Calculated properties

alpha-beryllium bromide by PBE+D3 => calculated VBM–CBM gap 5.3 eV
ScMn6Sn6 in P6/mmm, spins ferromagnetic by optB86b-vdW => net spin moment 1.0 μ_B/atom
ScN in P63mc, on the lattice of GaN by PBEsol => static εr 11; vs experiment: ScN (Fm-3m): static permittivity 29.5 (film, spectroscopic ellipsometry)
VAgK2Se4 in Fddd by PET-OMat-S+D3(BJ) (machine-learned potential) => formation energy per atom -0.8 eV per atom
rutile niobium dioxide by PBE => DOS near EF (about ±0.2 eV) 0.494 states/eV per atom
Al2CoFe in Fm-3m by r2SCAN => Fermi-surface average of vF 3.961 10⁵ m/s
ScNiP in Pnma by LDA => formation energy per atom -1.4 eV per atom
Ag2Cu2Al in R3m by PBEsol (remark: doubtful: the k-mesh, or the interpolation on it, may be too coarse) => DOS near EF (about ±0.2 eV) 0.274 states/eV per atom
VNbTa2Ti2C6 in Amm2, uniaxial strain ε = -3% along [001] by LDA => DOS near EF (about ±0.4 eV) 0.393 states/eV per atom
GeSc2Te4 in I-4m2 by MACE-MPA-0 (machine-learned potential) => atomic volume 30 Å^3/atom
YAuCs2I6 in P4/mmm by PBE => formation energy per atom -1.3 eV per atom
GaAlAsSb in R3m by SevenNet-l3i5+D3(BJ) (machine-learned potential) => formation energy per atom -0.2 eV per atom